Computed values

Al5Ta3 (space group Pmmm), (010) plane strained biaxially by +1.2% | r2SCAN | computed energy gap: 0.00 eV
cubic indium nitride, (001) plane strained biaxially by -2.4% | rSCAN | lowest Γ-point phonon frequency excluding acoustic modes (imaginary reported as negative): 460.4 1/cm
ZrHfMg2O6 (space group P4/mmm) | mBJ | me*: 0.41 m_0
Cr4SeTe3 (space group P4mm) | vdW-DF-cx (remark: not the ground state) | formation energy from the elements: 0.07 eV/atom
LiNaAsPN4 (space group I-4), +0.75% strain applied along the [001] axis | PET-OMAD-S (machine-learned potential) | mean atomic volume: 11.1 Å^3/atom
AlSc2YN4 (space group I-4m2), (001) plane strained biaxially by -0.75% | PBEsol | mean atomic volume: 11.4 Å^3/atom
Mg2SO (space group P4/mmm), (001) plane strained biaxially by -0.5% | PBEsol | mean atomic volume: 13.7 Å^3/atom
Fe4TaSc (space group P-3m1) | PBE | highest spin magnetic moment among all atomic sites: 1.870 Bohr magnetons [expt.: Fe4TaSc (alloy, P63/mmc): ordered moment 0.32 μB (for Fe, 1.5 K, neutron powder diffraction)]
Ti3ZrSi4 (space group Pmm2) | PBE | formation energy from the elements: -0.51 eV/atom
GeSe (germanium selenide), 2D form, in-plane εxx = εyy = +6% | PBE | computed energy gap: 1.49 eV
PbPt6Sb (space group P4/mmm) | r2SCAN | near-Fermi-level density of states (DOS, window half-width ≈ 0.2 eV): 0.474 states/eV per atom
Ca2BVO6 (space group R3) | HSE03 | computed lowest direct bandgap: 4.097 eV
GeScSbTe4, sheet | PBEsol | computed energy gap: 0.72 eV
AgLi4Cl5 (space group Immm) | PBE | mass per unit volume: 2.831 g/cm³ | average nearest-neighbor distance: 2.562 Å | lattice constant a: 3.699 Å | cell length b: 5.277 Å | c-axis length: 18.81 Å | average Li-site bond length (6 nearest neighbors): 2.613 Å
MoWTe4, 2D form, uniaxial strain εxx = +2%, x ∥ shortest lattice vector | PBE | vacuum work function: 4.54 eV
BiSbSe3, 2D form | HSE06 (remark: doubtful) | electron affinity χ: 4.77 eV
Zn4SnSiO8 (space group I-4) | HSE06@PBE | computed lowest direct bandgap: 3.639 eV
MgPbSeTe (space group P3m1), at 3 GPa | WC (remark: doubtful) | me*: 0.38 m_0
ZnMg3O4 (space group Pm-3m) | r2SCAN | E − E(R-3m): -3.09 meV atom⁻¹
W3TaGeSi7 (space group Cm), +1.5% strain applied along the [010] axis | PBE | mean atomic volume: 14.2 Å^3/atom
Cd2AgCCl (space group Imma), Ima2 configuration | PBE (remark: doubtful) | mean electronic dielectric constant ε∞: 8.762 | polarization-averaged long-wavelength refractive index: 2.960
WMoSeS2Te, sheet | PBE | computed lowest direct bandgap: 1.720 eV
Tl3FeDyEr7 (space group P63mc) | PBE | formation energy from the elements: -0.25 eV/atom
TiZrBa2O6 (space group P4/mmm) | PBEsol | mean atomic volume: 13.6 Å^3/atom